DFT results

rock-salt YN in Fm-3m by r2SCAN => cell volume per atom 14.7 Å³/atom [lab value: volume 14.50 Å³/atom (diffraction)]
Ti₂TaMoGeSi in No. 6, 2/2 SL by PBEsol => formation enthalpy -0.44 eV per atom
Cu₃Ag₃Al₂ in No. 11, 2/2 SL by PBEsol => bulk elastic modulus 132 GPa
ordered Mg₀.₅Zn₀.₅CN₂ in No. 166, 1/1 SL by HSE06 (remark: doubtful) => orientationally averaged effective hole mass (harmonic average) 1.328 m_0
MoRuCo in No. 194 by PBEsol+DMFT => maximum long-time d-shell magnetic moment in the paramagnetic phase 0.147 Bohr magnetons, max. instantaneous d moment 1.774 Bohr magnetons, ratio of the quasiparticle effective mass to the band mass 1.257
NbS2H, sheet, two layers, parallel, S over S by HSE03 => calculated band gap Eg 2.72 eV
ordered Na₀.₅Li₀.₅ScS₂ in No. 156, 3/3 SL by AM05 => calculated band gap Eg 1.39 eV
Cr₂TiTe₂Se₂ in No. 8, 1/1 SL by vdW-DF2 (remark: doubtful: it includes the strain energy of another functional's geometry) => formation enthalpy -0.44 eV per atom
VSe₂ in No. 160 by v2-sregTM => spin polarisation of the electronic states near the Fermi level 8.04 %, maximum spin magnetic moment on a single atom 0.971 Bohr magnetons
CaMnO₂ in No. 123, 1/1 SL by TASK (remark: not the ground state) => maximum spin magnetic moment on a single atom 4.561 Bohr magnetons
HfZrAl in No. 12, 2/2 SL by r²SCAN+SOC => calculated band gap Eg 0.00 eV
Hf₃Zr₃GeBi₂ in No. 143, 2/2 SL by PBEsol => formation enthalpy -0.38 eV per atom
MoAl5 in P6322 by AM05 => density of states within about 0.4 eV of the Fermi energy 0.199 states/eV per atom
Ca2In2S5, sheet by HSE06+D3 => EA 4.27 eV
Sr₃MgSe₂S₂ in No. 99, 4/4 SL by r2SCAN => formation enthalpy -2.10 eV per atom
CeAuGe in No. 186 by r²SCAN+SOC => magnetization M 0.33 Bohr magnetons per atom